Simulation summary

With HSE06 fit to orders, we obtain for Ca2Mn3O8 (C2/m) (transition: either) a θ_CW (HSE06, fit to magnetic configurations) of -9 K. In the lab, Ca2Mn3O8 (C2/m) shows a Curie-Weiss temperature of -150.5 K (by magnetic susceptibility, on a polycrystal).